Calculated properties

hybrid DFT (HSE06) run on Al4AsInP4 (space group #44) finished: theoretical band gap = 1.9 eV
HSE06+D3 run on CS2 (space group #64) finished: theoretical band gap = 4.3 eV
HSE06+D3(BJ) run on C4H10N2S4 (space group #14), at 8 GPa finished: theoretical band gap = 0.0 eV
hybrid DFT (HSE06) run on TaNbV2O6 (space group R3), spins ferromagnetic finished: theoretical band gap = 0.0 eV
HSE06@PBE run on calcite-type BInO3, +1% uniaxial strain along [1-100] finished: theoretical band gap = 4.6 eV; vs expt.: unstrained BInO3 (R-3c): band gap 5.4 eV (powder)
r2SCAN0 run on GeMg3O8Sn4 (space group #6), at 4.5 GPa finished: theoretical band gap = 1.5 eV
hybrid DFT (HSE06) run on Ba3Cu6Ge2Si (space group #12), +0.75% biaxial strain in the (001) plane finished: theoretical band gap = 0.0 eV
DFT (LDA) run on Br3Fe (space group #148) (remark: not the ground state) finished: theoretical band gap = 0.0 eV